DFT results

Formula & Space group & System & Functional & Remark & Atomic volume [Å³ per atom] & experiment \\
\hline
BiAu & P3m1, #156 & - & PBE & - & 27.7 & - \\
mohite (SnCu$_2$S$_3$) & - & (001) biaxial strain, ε = -2% & PBEsol & - & 19.2 & unstrained SnCu2S3 (Cc): volume 20.11 Å³/atom (diffraction) \\
α-AlH$_3$ & - & - & PET-MAD-S 1.6+D3(BJ) (machine-learned potential) & - & 8.2 & AlH3 (Pnnm): volume 9.52 Å³/atom (293 K, diffraction) \\
NiSb$_2$ & Pnnm, #58 & (001) biaxial strain, ε = -2.4% & PBE & - & 21.0 & unstrained NiSb2 (Pnnm): volume 19.00 Å³/atom (diffraction) \\
Ge$_3$Si & P3m1, #156 & - & GFN1-xTB (tight binding) & - & 23.7 & - \\
CO$_2$ & P3$_1$21, #152 & - & PBEsol & - & 7.2 & CO2 (Pa-3): volume 14.82 Å³/atom (150 K, diffraction) \\
MoSSe & P-6m2, #187 & (0001) biaxial strain, ε = +3.6% & PET-OMAD-S+D3(BJ) (machine-learned potential) & - & 18.3 & - \\
double hexagonal close-packed Fe & - & - & r²SCAN+rVV10 & doubtful & 9.9 & Fe (Im-3m): volume 11.84 Å³/atom (diffraction) \\
PtCo$_4$Si$_{10}$ & C2/m, #12 & - & r²SCAN & - & 13.1 & - \\
NbTiHfN$_3$ & Imm2, #44 & - & PET-MAD-S 1.6 (machine-learned potential) & - & 10.7 & - \\
InBNSb & Pmm2 & - & PET-MAD-S 1.6 (machine-learned potential) & - & 18.6 & - \\
Ni$_3$Pd$_2$Pt$_3$Si$_4$ & Pm, #6 & ε_[001] = +1%, uniaxial & MACE-MPA-0 (machine-learned potential) & - & 13.5 & - \\
ZnCd$_2$PbSe$_4$ & P3m1, #156 & pressure: 3 GPa & PET-OMAD-S (machine-learned potential) & - & 27.0 & - \\
GaSb-I & - & - & PET-MAD-S 1.6 (machine-learned potential) & - & 28.9 & - \\
PbAgCoFe & F-43m, #216 & - & PBE & - & 16.7 & - \\
AlCuAgRh & F-43m, #216 & - & PBEsol & - & 14.0 & - \\